CoSn-type RhPb; HSEsol; volume 20.1 Å³ per atom; vs lab value: volume 20.61 Å³/atom (diffraction)
rocksalt lithium hydride; vdW-DF2; G (polycrystalline average) 38.3 GPa; E (polycrystalline average) 84.0 GPa; Poisson's ratio of a randomly oriented polycrystal 0.0952; single-crystal elastic constant C11 66.2 GPa; single-crystal elastic constant C12 18.7 GPa; single-crystal elastic constant C13 18.7 GPa; vs lab value: shear modulus 35 GPa (polycrystal, 298 K, 7Li isotope, ultrasound), Young's modulus 77.6 GPa (polycrystal, 298 K, 7Li isotope, ultrasound), Poisson's ratio 0.086 (polycrystal, 298 K, 7Li isotope, ultrasound), C11 63.6 GPa (single crystal, ultrasonic sound velocity), C12 14.8 GPa (NaCl type, single crystal, 298 K, 7Li isotope, ultrasonic)
schreibersite (triiron phosphide); RPBE; net spin moment 1.50 μB per atom; vs lab value: saturation moment per atom 1.44 μB (saturation, extrapolated)
B2 NiGa [Pm-3m]; r2SCAN+rVV10; cohesive energy E_coh 4.35 eV/atom
IrSi₃ (iridium trisilicide) [P6₃mc, #186]; revPBE; volume 16.1 Å³ per atom; vs lab value: volume 13.57 Å³/atom (diffraction)
α-dibismuth trimolybdenum dodecaoxide; r2SCAN, corrected for spin-orbit coupling; calculated smallest direct gap 2.73 eV; vs lab value: band gap 2.88 eV
RbAuCl4 [C2/c]; r2SCAN0; calculated smallest direct gap 4.27 eV
CaSi2B2O8 [Pnma]; LDA (remark: of the electrons alone, at long wavelengths); index of refraction (n) 1.70; birefringence δ 0.00335; vs lab value: refractive index 1.633 (danburite, at 589 nm), size of the birefringence 0.006 (danburite, single crystal, at 589 nm)